First-principles data

At the PBE+D3(BJ) level, a two-dimensional (2D) nanosheet of O1-CoO2 (P-3m1, no. 164) (2 layers) shows a net magnetic moment μ of 0.33 μ_B/atom. According to DFT (PBEsol), MnCoB2 (Pmn21, no. 31) has a net magnetic moment μ of 0.47 μ_B/atom. Measurements on Co0.5Mn0.5B (alloy, Pnma) find a saturation moment per atom of 0.4245 μB (VSM). According to DFT (PBEsol), the (100) surface of LiCoPO4 (I-4) (7.1 Å film) has a net magnetic moment μ of 0.43 μ_B/atom. At the DFT (PBE) level, Ni2PdAu (Pmm2) shows a net magnetic moment μ of 0.36 μ_B/atom. According to DFT (PBE), a (001)-oriented slab of Fe (about 10 Å thick, with Ru for the outermost Fe) has a net magnetic moment μ of 1.83 μ_B/atom. According to BLYP, LaMnSi2 (Cmcm, no. 63) has a net magnetic moment μ of 0.45 μ_B/atom. Measurements on LaMnSi2 (Cmcm) find a net moment of 0.45 μB/atom (extrapolated to infinite field, at 4.2 K, by magnetic measurements, on a polycrystal). At the r2SCAN meta-GGA level, a (100) slab of ZrTiCoSi2 (I-4m2, no. 119) (5.6 Å film) shows a net magnetic moment μ of 0.39 μ_B/atom. At the DFT (PBE) level, Fe2Co3 (I4/mmm) shows a net magnetic moment μ of 2.11 μ_B/atom.